First-principles data

r2SCAN predicts that W<sub>5</sub>Mo<sub>3</sub> [P2, No. 3] (under 16 GPa) has a lattice constant a of 2.695 Å, a lattice constant b of 8.829 Å, a lattice constant c of 5.165 Å, a density of 16.56 g/cm³, a mean distance to the nearest neighbour of 2.694 Å and a shortest distance from Mo to its first shell of neighbours of 2.692 Å. PBE predicts that PbZrO3 [I4/m] has a formation energy of -2.47 eV/atom. PET-MAD-S 1.6 (machine-learned potential) gives Sn<sub>2</sub>Ge<sub>2</sub>SeTe<sub>3</sub> [Cm, No. 8] a formation energy of -0.17 eV/atom. In experiments on unstrained SrNbO3 (Pnma), the volume is 13.07 Å³/atom (diffraction). PBE predicts that cubic perovskite SrNbO3 [Pm-3m] (+2% uniaxial strain along [001]) has a volume of 13.6 Å³/atom. PBE0@PBE gives CaZn<sub>5</sub>O<sub>6</sub> [Cm, No. 8] a computed band gap of 3.54 eV. PBEsol predicts that defect chalcopyrite zinc selenogallate [I-4, No. 82] (+0.75% shear deformation between [110] and [001]) has an electron effective mass of 0.13 m_e. PET-OMat-S+D3(BJ) (machine-learned potential) gives In<sub>3</sub>GaTe<sub>4</sub> [P3m1, No. 156] a bulk modulus of 25 GPa. PBE gives TiSn<sub>3</sub>O<sub>8</sub> [Immm, No. 71] (remark: without LO-TO splitting) a highest zone-center phonon of 717 cm-1. rev-vdW-DF2 predicts that MoSeTe [P6<sub>3</sub>mc, No. 186] (under 2 GPa) has a lattice constant a of 3.392 Å, a lattice constant c of 13.16 Å, a density of 7.666 g/cm³, a mean distance to the nearest neighbour of 2.601 Å, a shortest distance from Mo to its first shell of neighbours of 2.544 Å and a longest distance from Mo to its first shell of neighbours of 2.715 Å. PBE gives a sheet of SnBi2Te4 an ionization potential of 5.16 eV. PET-OMAD-S (machine-learned potential) gives Sn2Pb3Ge5 [R3m] a formation energy of 0.18 eV/atom. PBEsol gives CoNiGeSi [Pmc2<sub>1</sub>, No. 26] (+1.8% shear deformation between [001] and [100]) a density of states within about 0.2 eV of the Fermi level of 0.349 states/eV per atom. When Al (Fm-3m) is measured, the band gap is 0 eV (a metal, no gap). revPBE+D3(BJ) predicts that fcc aluminium (I4/mmm before relaxation) has a computed band gap of 0.00 eV. Experimentally, unstrained TiO2 (P42/mnm) has a volume of 10.41 Å³/atom (diffraction). GFN1-xTB (tight binding) gives titanium(IV) oxide(B) [C2/m, No. 12] (+0.8% isotropic strain within the (001) plane) a volume of 10.7 Å³/atom. In experiments on RbO (Immm), the highest zone-centre phonon is 782 cm⁻¹ (powder, Raman). SevenNet-l3i5 (machine-learned potential) predicts that RbO [Immm, No. 71] (remark: without LO-TO splitting) has a highest zone-center phonon of 740 cm-1. PBE predicts that Fe4CdB4Pb [Cmmm] (at 4 GPa) has a lattice constant a of 2.948 Å, a lattice constant b of 12.87 Å, a lattice constant c of 5.716 Å, a density of 8.975 g/cm³, a mean distance to the nearest neighbour of 2.089 Å and a shortest distance from B to its first shell of neighbours of 1.729 Å. PBEsol predicts that Al<sub>3</sub>Sn [I4/mmm, No. 139] has a lowest optical phonon at the zone centre (negative if imaginary) of 102.5 cm⁻¹. MACE-MPA-0 (machine-learned potential) gives Ti<sub>2</sub>RuCu [P4/mmm, No. 123] an elastic constant C44 of 63.86 GPa, a Poisson's ratio (Hill average) of 0.329, a longitudinal speed of sound in a polycrystal of 5.390 km/s, a transverse speed of sound in a polycrystal of 2.720 km/s and an elastic Debye temperature of 372.9 K. MEAM (force field) gives Co<sub>2</sub>Ni<sub>5</sub>Al<sub>7</sub> [P2/m, No. 10] (+1.2% isotropic strain within the (010) plane) an energy relative to the unstrained cell of 2.409 meV/atom and a mean in-plane stress, positive in tension of 2.619 GPa. PBEsol predicts that LiHgC<sub>12</sub> [P6/mmm, No. 191] (keeping the LiZnC<sub>12</sub> lattice) (remark: doubtful) has a mean distance from the Hg site to its 12 nearest neighbours of 3.592 Å. PBEsol gives ScInN<sub>2</sub> [Pmn2<sub>1</sub>, No. 31] (+2.4% uniaxial deformation along [001], cell otherwise fixed) an electron effective mass of 0.33 m_e. rev-vdW-DF2 gives Sc<sub>2</sub>Ge<sub>2</sub>S<sub>5</sub> [P-3m1, No. 164] a formation energy of -1.28 eV/atom. r2SCAN+SOC gives TaW<sub>6</sub> [C2/m, No. 12] (-3.6% isotropic strain within the (001) plane) a computed band gap of 0.00 eV. PBEsol predicts that TaPtSe<sub>4</sub> [P2/m, No. 10] has a density of states within about 0.2 eV of the Fermi level of 0.539 states/eV per atom.